* GaSe, ultrathin sheet, -0.8% in-plane biaxial strain: DFT (PBEsol) energy relative to the unstrained structure 1.405 meV per atom, average in-plane stress (tensile positive) -0.785 N/m
* Mn2Sb2O5 (space group P-3m1), 1.5 GPa: rev-vdW-DF2 atomic volume 13.3 Å3/atom
* rock-salt TaC (space group Fm-3m): SevenNet-l3i5 (machine-learned potential) (remark: without LO-TO splitting) highest-frequency Γ mode without LO–TO splitting 495 cm⁻¹
* 6H-SiC (space group P63mc), started as P63mc (form 2): Tersoff (force field) atomic volume 9.8 Å3/atom [experiment: volume 10.36 Å³/atom (6-layer polytype, diffraction)]
* HfTiO4 (space group C2/m), (010) in-plane biaxial strain of +3%, no out-of-plane cell relaxation: DFT (PBE) energy relative to the unstrained structure 28.08 meV per atom, average of the two in-plane principal stresses (tension taken as positive) 10.53 GPa
* Ni2GeO4F2 (space group Pnma): r2SCAN meta-GGA ρ 5.247 g cm⁻³, mean distance to the closest neighbouring atom 1.792 Å, a-axis lattice constant 9.131 Å, b-axis lattice constant 8.319 Å, cell length c 4.867 Å, mean distance between the nickel site and the 6 closest atoms 1.911 Å
* Cd2AsBr (space group P3m1): AM05 G_Hill 7.08 GPa, isotropic Young's modulus in the Voigt–Reuss–Hill (VRH) scheme 19.42 GPa, stiffness matrix element C11 58.06 GPa, stiffness matrix element C12 43.53 GPa, stiffness matrix element C13 9.63 GPa, stiffness matrix element C33 24.57 GPa
* NbMoS2Se2 (space group P3m1), -1.6% (0001) biaxial strain: PBE+D3(BJ) strain perpendicular to the (0001) plane 0.588 %
* MoS2, sheet, +2.4% biaxial strain in its plane: r2SCAN meta-GGA reciprocal of the direction-averaged inverse hole effective mass 1.670 m_e, energy relative to the unstrained structure 17.23 meV per atom, average in-plane stress (tensile positive) 3.887 N/m
* Fe3Co2Mn (space group P-3m1), -1% (10-10) biaxial strain: AM05 magnetic moment 2.08 Bohr magnetons per atom
* Mg2HgZnO4 (space group P4/mmm): MACE-MPA-0 (machine-learned potential) ΔHf -1.66 eV atom⁻¹
* MoWS3Se (space group P3m1): TPSS computed direct gap Eg,dir 1.622 eV
* BaCuGaP2 (space group I-4m2): DFT (PBEsol) ΔHf -0.62 eV atom⁻¹
* CdZnSiGeO6 (space group R3): MACE-MPA-0 (machine-learned potential) G_Hill 49.45 GPa, isotropic Young's modulus in the Voigt–Reuss–Hill (VRH) scheme 127.5 GPa, stiffness matrix element C11 307.9 GPa, stiffness matrix element C12 129.1 GPa, stiffness matrix element C13 35.84 GPa, stiffness matrix element C33 91.46 GPa
* Ga4Al3P7 (space group R3m), R3m site ordering, fraction of unlike pairs = 43%: DFT (PBE) ΔHf -0.51 eV atom⁻¹
* Eu2Co3Ga10 (space group P4/mbm): PBE+U atomic volume 17.1 Å3/atom